With PET-MAD-S 1.6 (machine-learned potential), we obtain for AlLi in P-6m2 a cell volume per atom of 16.1 A^3/atom.
Calculations on CsRbAgInCl6 in F-43m with PET-MAD-S 1.6 (machine-learned potential) yield a cell volume per atom of 28.7 A^3/atom.
With MACE-MPA-0+D3(BJ) (machine-learned potential), we obtain for β-InSe a cell volume per atom of 30.4 A^3/atom.
With GFN1-xTB (tight binding), we obtain for WS₂ in P6₃/mmc (+4.5% biaxial strain in the (0001) plane) a cell volume per atom of 18.3 A^3/atom. Measurements on unstrained WS2 (P63/mmc) find a volume of 17.68 Å³/atom (diffraction).
Calculations on ZnCdGaIn₃O₈ in R3m with MACE-MPA-0 (machine-learned potential) yield a cell volume per atom of 13.2 A^3/atom.
Calculations on CoPtPdNi in Pm (+1% biaxial strain in the (001) plane) with DFT-PBEsol yield a cell volume per atom of 12.9 A^3/atom.
Calculations on In8TeSSe6 in R3m (-2% biaxial strain in the (0001) plane) with PBE+D3(BJ) yield a cell volume per atom of 29.0 A^3/atom.
With DFT-PBEsol, we obtain for LiAlO₂ in R3̄m a cell volume per atom of 9.8 A^3/atom. In the lab, LiAlO2 (P41212) shows a volume of 10.52 Å³/atom (diffraction).
Calculations on Pb₂HfTiO₆ in Pmm2 with DFT-PBE yield a cell volume per atom of 14.0 A^3/atom.
Calculations on Ba2ZnGe2O7 in P-421m with DFT-PBEsol yield a cell volume per atom of 16.2 A^3/atom.
With SevenNet-0 (machine-learned potential), we obtain for SnGeS₃Se in Ima2 a cell volume per atom of 23.5 A^3/atom.
With DFT-PBE, we obtain for B1 PbS a cell volume per atom of 27.1 A^3/atom. Experimentally, it has a volume of 26.15 Å³/atom (diffraction).
Calculations on In₂GaSb₃ in P3m1 with DFT-PBE yield a cell volume per atom of 34.4 A^3/atom.
With PW91, we obtain for ZnO in P4₂/mnm (-0.5% biaxial strain in the (001) plane) a cell volume per atom of 12.6 A^3/atom. When unstrained ZnO (P63mc) is measured, the volume is 11.90 Å³/atom (293 K, diffraction).
With AM05, we obtain for RbO₄I in F4̄3m (at 1.5 GPa) a cell volume per atom of 22.5 A^3/atom. Experimentally, RbO4I (I41/a) at ambient pressure has a volume of 19.04 Å³/atom (diffraction).
With PET-OMAD-S (machine-learned potential), we obtain for NbTi₃C₄ in Pmmm a cell volume per atom of 10.2 A^3/atom.
Calculations on Os3NiSb3As5 in Pm with DFT-PBE yield a cell volume per atom of 19.0 A^3/atom.
Calculations on ordered K₂Se₀.₂₅S₀.₇₅ in Pm3̄m with DFT-PBE yield a cell volume per atom of 35.7 A^3/atom.
Calculations on TiVO4 in P-421m (+0.5% biaxial strain in the (001) plane) with CHGNet 0.3.0 (machine-learned potential) yield a cell volume per atom of 10.5 A^3/atom.
Calculations on cubic perovskite CaHfO₃ with DFT-PBE yield a cell volume per atom of 14.0 A^3/atom.
Calculations on Fe₆PtCo in P4/mmm (-3% biaxial strain in the (110) plane) with MACE-MPA-0 (machine-learned potential) yield a cell volume per atom of 12.3 A^3/atom.
With PET-OMAD-S (machine-learned potential), we obtain for CsKGe₂Br₆ in Pm a cell volume per atom of 34.4 A^3/atom.
Calculations on rhombohedral BiAlO3 in R3c with SevenNet-l3i5 (machine-learned potential) yield a cell volume per atom of 11.3 A^3/atom.
Calculations on La₂Pd₂Bi in P4/mbm with DFT-PBE yield a cell volume per atom of 26.1 A^3/atom.
With PET-OMat-S (machine-learned potential), we obtain for Heusler LaCu₂In (-4.5% uniaxial strain along [111]) a cell volume per atom of 20.0 A^3/atom. When unstrained LaCu2In (Fm-3m) is measured, the volume is 20.14 Å³/atom (diffraction).
Calculations on PbPdO₂ in Imma (+0.75% uniaxial strain along [001]) with PET-OMat-S (machine-learned potential) yield a cell volume per atom of 15.8 A^3/atom. When unstrained PbPdO2 (Imma) is measured, the volume is 15.05 Å³/atom (diffraction).
Calculations on ScInGa₂O₆ in Cm with DFT-PBEsol yield a cell volume per atom of 11.6 A^3/atom.
Calculations on BaPtGe in P6̄m2 with TPSS yield a cell volume per atom of 26.5 A^3/atom. Experimentally, BaPtGe (P213) has a volume of 25.59 Å³/atom (diffraction).
With DFT-PBEsol, we obtain for HgGaSn₂O₆ in R3 a cell volume per atom of 12.4 A^3/atom.
With DFT (LDA), we obtain for SrLaAlO4 in I4mm a cell volume per atom of 12.2 A^3/atom.
With DFT-PBEsol, we obtain for InAuO in Cmme a cell volume per atom of 19.6 A^3/atom.
Calculations on θ-Al2O3 in C2/m (-1.5% biaxial strain in the (001) plane) with DFT-PBEsol yield a cell volume per atom of 9.2 A^3/atom. In experiments on unstrained Al2O3 (C2/m), the volume is 9.37 Å³/atom (diffraction).